Relaxed structures from a DFT study of Bi on Te's site in ZnTe (F-43m)

They can include metastable forms and reference structures, such as a clean host or a free molecule. Learned potentials proposed many of the starting structures, and made any amorphous part.

A periodic cell (BiTe26Zn27, charge -1), relaxed in HSE06:
54
Lattice="9.1221 0 -9.1221 0 9.1221 -9.1221 9.1221 9.1221 0" pbc="T T T"
Zn 9.154 9.152 -18.216
Zn 12.145 12.153 -18.228
Zn 15.207 15.214 -18.226
Bi 10.643 10.659 -16.717
Te 13.691 13.688 -16.739
Te 16.722 16.721 -16.731
Zn 9.116 6.101 -15.196
Zn 6.096 9.12 -15.199
Zn 12.143 9.143 -15.228
Zn 9.127 12.147 -15.219
Zn 15.185 12.167 -15.201
Zn 12.165 15.191 -15.205
Te 10.65 7.598 -13.677
Te 7.587 10.644 -13.67
Te 13.684 10.625 -13.685
Te 10.628 13.684 -13.686
Te 16.724 13.671 -13.686
Te 13.679 16.715 -13.688
Zn 6.083 6.082 -12.164
Zn 12.149 6.092 -12.161
Zn 9.121 9.123 -12.174
Zn 15.209 9.155 -12.162
Zn 12.165 12.17 -12.184
Zn 9.147 15.209 -12.165
Zn 9.122 3.047 -12.144
Zn 3.049 9.121 -12.148
Te 4.572 10.649 -10.656
Te 10.653 4.568 -10.648
Te 7.604 7.596 -10.643
Te 13.692 7.6 -10.649
Te 10.642 10.639 -10.646
Te 16.729 10.628 -10.64
Te 7.601 13.691 -10.646
Te 13.682 13.673 -10.646
Te 10.635 16.718 -10.647
Zn 6.102 3.048 -9.127
Zn 3.049 6.101 -9.13
Zn 9.123 6.074 -9.124
Zn 6.071 9.124 -9.128
Zn 12.172 9.128 -9.126
Zn 9.121 12.176 -9.124
Te 7.597 4.568 -7.596
Te 4.57 7.594 -7.597
Te 10.644 7.598 -7.605
Te 7.599 10.64 -7.604
Te 13.69 10.643 -7.6
Te 10.644 13.69 -7.602
Zn 3.044 3.052 -6.077
Zn 6.086 6.091 -6.096
Zn 9.121 9.125 -6.077
Te 4.564 4.569 -4.559
Te 7.6 7.599 -4.556
Te 10.647 10.64 -4.557
Zn 6.082 3.042 -3.039

A periodic cell (BiTe26Zn27, net moment 1 μB), relaxed in HSE06:
54
Lattice="9.1221 0 -9.1221 0 9.1221 -9.1221 9.1221 9.1221 0" pbc="T T T"
Bi 10.646 10.571 -16.731
Te 13.703 13.703 -16.693
Te 16.713 16.697 -16.73
Zn 9.121 6.085 -15.201
Zn 15.203 12.154 -15.184
Te 10.647 7.569 -13.667
Te 7.638 10.646 -13.72
Te 13.694 10.618 -13.674
Te 10.68 13.703 -13.664
Te 16.721 13.681 -13.682
Te 13.698 16.749 -13.67
Zn 6.084 6.086 -12.162
Zn 9.141 9.125 -12.172
Zn 6.085 12.161 -12.16
Zn 12.186 12.151 -12.162
Zn 18.227 12.153 -12.163
Te 10.609 4.583 -10.667
Te 7.586 7.628 -10.656
Te 16.715 10.619 -10.656
Te 10.641 16.697 -10.656
Te 13.69 7.589 -10.646
Te 10.649 10.638 -10.645
Te 4.523 10.651 -10.606
Te 7.604 13.666 -10.645
Te 13.687 13.681 -10.646
Zn 12.138 3.171 -9.102
Zn 3.046 6.086 -9.124
Zn 9.111 6.122 -9.137
Zn 6.069 9.13 -9.105
Zn 12.172 9.122 -9.126
Zn 9.129 12.164 -9.117
Zn 15.207 12.151 -9.142
Te 7.587 4.577 -7.637
Te 4.572 7.577 -7.596
Te 10.644 7.604 -7.602
Te 7.6 10.639 -7.598
Te 13.689 10.639 -7.606
Te 10.645 13.682 -7.602
Zn 6.095 0.003 -6.098
Zn 9.141 3.169 -6.089
Zn 6.086 6.081 -6.077
Zn 12.182 6.121 -6.068
Zn 3.05 9.103 -6.059
Zn 9.12 9.124 -6.075
Zn 12.162 12.163 -6.085
Te 4.567 4.541 -4.562
Te 7.602 7.587 -4.56
Te 10.641 10.639 -4.558
Zn 3.029 0.005 -3.028
Zn 3.052 6.08 -3.039
Zn 9.123 6.081 -3.041
Zn 6.085 9.125 -3.043
Zn 6.084 6.08 -0.004
Zn 9.107 9.101 -0.02

A periodic cell (BiTe26Zn27, charge +3), relaxed in HSE06 with forces of up to 0.12 eV/Å left:
54
Lattice="9.1221 0 -9.1221 0 9.1221 -9.1221 9.1221 9.1221 0" pbc="T T T"
Bi 10.648 10.505 -16.773
Te 13.711 13.669 -16.679
Te 16.727 16.736 -16.727
Zn 12.333 9.149 -15
Te 10.63 7.617 -13.697
Te 7.582 10.566 -13.668
Te 10.699 13.667 -13.663
Te 16.743 13.719 -13.691
Te 13.682 16.705 -13.685
Te 13.764 10.697 -13.604
Zn 6.083 6.089 -12.162
Zn 9.143 9.12 -12.102
Zn 12.175 12.164 -12.088
Te 10.608 4.521 -10.652
Te 4.573 10.572 -10.662
Te 16.651 10.673 -10.716
Te 7.608 7.572 -10.632
Te 13.665 7.585 -10.628
Te 10.644 10.638 -10.627
Te 7.612 13.663 -10.637
Te 13.673 13.726 -10.62
Te 10.632 16.734 -10.641
Zn 18.086 9.138 -9.283
Zn 9.147 6.105 -9.111
Zn 6.137 9.124 -9.103
Zn 12.151 9.129 -9.113
Zn 15.139 12.149 -9.136
Zn 9.134 12.161 -9.11
Zn 12.127 15.212 -9.106
Te 7.604 4.515 -7.65
Te 4.53 7.635 -7.609
Te 10.646 7.591 -7.603
Te 7.618 10.634 -7.6
Te 13.665 10.635 -7.606
Te 10.638 13.68 -7.605
Zn 12.16 6.114 -6.096
Zn 9.138 9.129 -6.099
Zn 15.152 9.119 -6.111
Zn 6.156 12.165 -6.077
Zn 12.141 12.157 -6.102
Zn 9.137 15.21 -6.113
Zn 6.07 6.092 -6.049
Zn 8.947 3.216 -5.854
Te 4.543 4.538 -4.582
Te 7.619 7.582 -4.588
Te 10.639 10.631 -4.578
Zn 3.08 6.093 -3.054
Zn 12.136 9.116 -3.091
Zn 9.116 12.153 -3.103
Zn 6.081 3.105 -3.042
Zn 9.096 6.089 -3.038
Zn 6.087 9.05 -3.048
Zn 3.244 3.205 -0.16
Zn 6.101 6.096 -0.036

A periodic cell (BiTe26Zn27, charge +2, net moment 1 μB), relaxed in DD-RSH-CAM:
54
Lattice="9.1221 0 -9.1221 0 9.1221 -9.1221 9.1221 9.1221 0" pbc="T T T"
Bi 10.627 10.516 -16.74
Te 13.708 13.682 -16.671
Te 16.728 16.724 -16.741
Zn 12.302 9.145 -15.053
Te 10.65 7.604 -13.692
Te 7.616 10.583 -13.699
Te 10.698 13.685 -13.656
Te 16.743 13.719 -13.695
Te 13.692 16.728 -13.68
Te 13.751 10.684 -13.616
Zn 6.083 6.089 -12.162
Zn 9.155 9.116 -12.129
Zn 12.181 12.163 -12.108
Te 10.599 4.546 -10.658
Te 16.66 10.667 -10.709
Te 7.599 7.599 -10.643
Te 13.672 7.574 -10.636
Te 4.545 10.582 -10.631
Te 10.649 10.636 -10.632
Te 7.604 13.652 -10.641
Te 13.676 13.719 -10.622
Te 10.628 16.717 -10.647
Zn 3.016 6.096 -9.105
Zn 9.128 6.115 -9.118
Zn 6.115 9.118 -9.09
Zn 12.162 9.12 -9.122
Zn 9.134 12.159 -9.113
Zn 15.161 12.152 -9.137
Te 7.592 4.543 -7.645
Te 4.547 7.61 -7.595
Te 10.643 7.597 -7.603
Te 7.614 10.636 -7.597
Te 13.671 10.635 -7.61
Te 10.642 13.677 -7.604
Zn 0.019 6.096 -6.108
Zn 6.07 6.082 -6.066
Zn 12.164 6.124 -6.082
Zn 9.124 9.12 -6.085
Zn 15.177 9.117 -6.12
Zn 6.136 12.161 -6.067
Zn 12.15 12.157 -6.095
Zn 9.005 3.225 -5.926
Te 4.555 4.53 -4.57
Te 7.609 7.574 -4.576
Te 10.636 10.634 -4.574
Zn 3.059 6.082 -3.051
Zn 12.127 9.114 -3.073
Zn 9.108 12.154 -3.087
Zn 6.081 3.064 -3.042
Zn 9.104 6.081 -3.035
Zn 6.082 9.065 -3.043
Zn 3.192 3.227 -0.128
Zn 8.999 9.131 -0.139
Zn 6.093 6.083 -0.019

A periodic cell (BiTe26Zn27, charge +1, net moment 2 μB), relaxed in DD-RSH-CAM:
54
Lattice="9.1221 0 -9.1221 0 9.1221 -9.1221 9.1221 9.1221 0" pbc="T T T"
Bi 10.624 10.556 -16.742
Te 13.701 13.683 -16.686
Te 16.725 16.728 -16.742
Zn 12.284 9.146 -15.073
Te 10.649 7.611 -13.691
Te 7.596 10.6 -13.678
Te 10.684 13.684 -13.664
Te 16.742 13.714 -13.694
Te 13.689 16.725 -13.683
Te 13.744 10.68 -13.623
Zn 6.083 6.085 -12.163
Zn 9.141 9.115 -12.137
Zn 12.176 12.164 -12.12
Te 10.613 4.547 -10.651
Te 4.565 10.599 -10.651
Te 16.667 10.664 -10.703
Te 7.603 7.595 -10.64
Te 13.673 7.58 -10.636
Te 10.644 10.638 -10.637
Te 7.604 13.67 -10.642
Te 13.676 13.713 -10.624
Te 10.628 16.723 -10.649
Zn 3.019 6.097 -9.11
Zn 9.13 6.101 -9.116
Zn 6.105 9.116 -9.102
Zn 12.164 9.123 -9.122
Zn 9.129 12.162 -9.118
Zn 15.173 12.155 -9.133
Te 7.599 4.544 -7.631
Te 4.549 7.615 -7.595
Te 10.644 7.6 -7.604
Te 7.609 10.638 -7.602
Te 13.677 10.638 -7.605
Te 10.642 13.68 -7.604
Zn 0.014 6.097 -6.104
Zn 6.076 6.081 -6.076
Zn 12.163 6.11 -6.084
Zn 9.125 9.123 -6.084
Zn 15.186 9.114 -6.108
Zn 6.124 12.164 -6.071
Zn 12.156 12.16 -6.09
Zn 9.025 3.165 -5.945
Te 4.556 4.549 -4.569
Te 7.61 7.58 -4.576
Te 10.641 10.638 -4.57
Zn 12.139 9.111 -3.063
Zn 9.112 12.157 -3.075
Zn 6.081 3.067 -3.042
Zn 3.049 6.08 -3.046
Zn 9.115 6.079 -3.039
Zn 6.082 9.07 -3.043
Zn 3.173 3.167 -0.105
Zn 9.016 9.132 -0.12
Zn 6.088 6.081 -0.009

A periodic cell (BiTe26Zn27, charge -1), relaxed in DD-RSH-CAM:
54
Lattice="9.1221 0 -9.1221 0 9.1221 -9.1221 9.1221 9.1221 0" pbc="T T T"
Zn 9.154 9.152 -18.216
Zn 12.145 12.153 -18.228
Zn 15.207 15.214 -18.226
Bi 10.643 10.659 -16.717
Te 13.691 13.688 -16.739
Te 16.722 16.721 -16.731
Zn 9.116 6.101 -15.196
Zn 6.096 9.12 -15.199
Zn 12.143 9.143 -15.228
Zn 9.127 12.147 -15.219
Zn 15.185 12.167 -15.201
Zn 12.165 15.191 -15.205
Te 10.65 7.598 -13.677
Te 7.587 10.644 -13.67
Te 13.684 10.625 -13.685
Te 10.628 13.684 -13.686
Te 16.724 13.671 -13.686
Te 13.679 16.715 -13.688
Zn 6.083 6.082 -12.164
Zn 12.149 6.092 -12.161
Zn 9.121 9.123 -12.174
Zn 15.209 9.155 -12.162
Zn 12.165 12.17 -12.184
Zn 9.147 15.209 -12.165
Zn 9.122 3.047 -12.144
Zn 3.049 9.121 -12.148
Te 4.572 10.649 -10.656
Te 10.653 4.568 -10.648
Te 7.604 7.596 -10.643
Te 13.692 7.6 -10.649
Te 10.642 10.639 -10.646
Te 16.729 10.628 -10.64
Te 7.601 13.691 -10.646
Te 13.682 13.673 -10.646
Te 10.635 16.718 -10.647
Zn 6.102 3.048 -9.127
Zn 3.049 6.101 -9.13
Zn 9.123 6.074 -9.124
Zn 6.071 9.124 -9.128
Zn 12.172 9.128 -9.126
Zn 9.121 12.176 -9.124
Te 7.597 4.568 -7.596
Te 4.57 7.594 -7.597
Te 10.644 7.598 -7.605
Te 7.599 10.64 -7.604
Te 13.69 10.643 -7.6
Te 10.644 13.69 -7.602
Zn 3.044 3.052 -6.077
Zn 6.086 6.091 -6.096
Zn 9.121 9.125 -6.077
Te 4.564 4.569 -4.559
Te 7.6 7.599 -4.556
Te 10.647 10.64 -4.557
Zn 6.082 3.042 -3.039

A periodic cell (BiTe26Zn27, net moment 1 μB), relaxed in DD-RSH-CAM:
54
Lattice="9.1221 0 -9.1221 0 9.1221 -9.1221 9.1221 9.1221 0" pbc="T T T"
Bi 10.646 10.564 -16.731
Te 13.707 13.705 -16.69
Te 16.712 16.696 -16.728
Zn 9.121 6.083 -15.201
Zn 15.205 12.152 -15.184
Te 10.645 7.568 -13.665
Te 7.644 10.65 -13.726
Te 13.696 10.619 -13.672
Te 10.684 13.706 -13.66
Te 16.721 13.682 -13.682
Te 13.7 16.752 -13.668
Zn 6.084 6.086 -12.162
Zn 9.141 9.126 -12.172
Zn 12.187 12.15 -12.161
Zn 6.085 12.154 -12.16
Zn 18.227 12.152 -12.164
Te 10.605 4.586 -10.67
Te 7.584 7.631 -10.657
Te 16.712 10.621 -10.658
Te 10.643 16.696 -10.658
Te 13.689 7.59 -10.645
Te 10.648 10.639 -10.644
Te 4.517 10.656 -10.599
Te 7.603 13.665 -10.646
Te 13.687 13.682 -10.645
Zn 12.134 3.179 -9.099
Zn 3.045 6.084 -9.124
Zn 9.11 6.123 -9.138
Zn 6.068 9.131 -9.105
Zn 12.171 9.122 -9.126
Zn 15.205 12.15 -9.143
Zn 9.129 12.164 -9.117
Te 7.584 4.579 -7.641
Te 4.574 7.576 -7.597
Te 10.644 7.604 -7.602
Te 7.601 10.64 -7.598
Te 13.688 10.64 -7.606
Te 10.645 13.683 -7.602
Zn 6.096 0.004 -6.098
Zn 9.145 3.176 -6.092
Zn 6.086 6.079 -6.075
Zn 12.183 6.122 -6.067
Zn 3.055 9.096 -6.052
Zn 9.12 9.123 -6.076
Zn 12.162 12.163 -6.085
Te 4.569 4.539 -4.56
Te 7.603 7.587 -4.56
Te 10.642 10.64 -4.559
Zn 3.029 0.006 -3.028
Zn 3.055 6.078 -3.04
Zn 9.121 6.079 -3.041
Zn 6.084 9.121 -3.043
Zn 6.085 6.079 -0.006
Zn 9.101 9.094 -0.027

A periodic cell (BiTe26Zn27, charge +3), relaxed in DD-RSH-CAM with forces of up to 0.12 eV/Å left:
54
Lattice="9.1221 0 -9.1221 0 9.1221 -9.1221 9.1221 9.1221 0" pbc="T T T"
Bi 10.643 10.5 -16.773
Te 13.713 13.67 -16.671
Te 16.731 16.742 -16.727
Zn 12.347 9.162 -14.983
Te 10.631 7.623 -13.703
Te 7.581 10.557 -13.667
Te 10.708 13.666 -13.663
Te 16.748 13.729 -13.694
Te 13.683 16.705 -13.684
Te 13.779 10.713 -13.589
Zn 6.083 6.086 -12.162
Zn 9.145 9.115 -12.098
Zn 12.177 12.166 -12.081
Te 4.574 10.562 -10.662
Te 16.637 10.687 -10.73
Te 10.602 4.517 -10.648
Te 7.607 7.57 -10.632
Te 13.661 7.58 -10.627
Te 10.644 10.639 -10.627
Te 7.612 13.665 -10.64
Te 13.67 13.737 -10.614
Te 10.631 16.739 -10.636
Zn 18.067 9.142 -9.302
Zn 9.147 6.107 -9.109
Zn 6.14 9.119 -9.098
Zn 12.151 9.128 -9.115
Zn 15.133 12.149 -9.136
Zn 9.132 12.159 -9.113
Zn 12.121 15.213 -9.1
Te 7.608 4.509 -7.655
Te 4.521 7.644 -7.607
Te 10.646 7.595 -7.604
Te 7.619 10.635 -7.601
Te 13.663 10.636 -7.606
Te 10.637 13.676 -7.605
Zn 6.07 6.088 -6.061
Zn 12.159 6.118 -6.097
Zn 9.136 9.127 -6.098
Zn 15.147 9.116 -6.115
Zn 6.164 12.165 -6.075
Zn 12.143 12.155 -6.099
Zn 9.143 15.21 -6.118
Zn 8.946 3.216 -5.847
Te 4.545 4.541 -4.583
Te 7.621 7.575 -4.593
Te 10.639 10.632 -4.579
Zn 3.072 6.087 -3.054
Zn 12.131 9.111 -3.094
Zn 9.115 12.151 -3.11
Zn 6.08 3.101 -3.043
Zn 9.103 6.085 -3.039
Zn 6.086 9.034 -3.049
Zn 3.256 3.21 -0.166
Zn 6.101 6.093 -0.032

A periodic cell (BiTe26Zn27, atomic moments summing to 0.7 μB), relaxed in r2SCAN+rVV10:
54
Lattice="9.1221 0 -9.1221 0 9.1221 -9.1221 9.1221 9.1221 0" pbc="T T T"
Bi 10.652 10.597 -16.732
Te 13.693 13.693 -16.71
Te 16.705 16.696 -16.73
Zn 9.12 6.09 -15.196
Zn 12.16 9.127 -15.183
Zn 15.2 12.161 -15.195
Te 10.65 7.575 -13.668
Te 7.613 10.616 -13.701
Te 13.686 10.629 -13.679
Te 10.653 13.682 -13.683
Te 16.718 13.674 -13.682
Te 13.682 16.729 -13.671
Zn 9.116 3.043 -12.157
Zn 6.085 6.088 -12.16
Zn 12.168 6.088 -12.16
Zn 9.138 9.112 -12.159
Zn 15.201 9.141 -12.164
Zn 12.171 12.161 -12.166
Te 10.631 4.576 -10.659
Te 16.711 10.63 -10.656
Te 10.633 16.702 -10.656
Te 7.589 7.615 -10.641
Te 13.68 7.593 -10.646
Te 4.541 10.641 -10.623
Te 10.637 10.634 -10.644
Te 7.6 13.667 -10.648
Te 13.681 13.681 -10.646
Zn 12.148 3.135 -9.104
Zn 3.042 6.095 -9.122
Zn 9.121 6.099 -9.133
Zn 15.2 6.085 -9.125
Zn 6.075 9.127 -9.107
Zn 12.164 9.126 -9.123
Zn 18.225 9.124 -9.121
Zn 9.127 12.168 -9.117
Zn 15.198 12.157 -9.137
Te 7.587 4.566 -7.627
Te 4.569 7.585 -7.593
Te 10.637 7.594 -7.607
Te 7.601 10.635 -7.604
Te 13.678 10.638 -7.601
Te 10.641 13.684 -7.599
Zn 3.04 3.049 -6.08
Zn 9.099 3.128 -6.066
Zn 6.082 6.09 -6.077
Zn 12.166 6.097 -6.078
Zn 9.124 9.129 -6.08
Zn 15.194 9.11 -6.097
Te 4.563 4.551 -4.561
Te 7.599 7.594 -4.566
Te 10.641 10.642 -4.561
Zn 3.027 0.004 -3.032
Zn 6.08 3.054 -3.04
Zn 9.127 6.087 -3.045
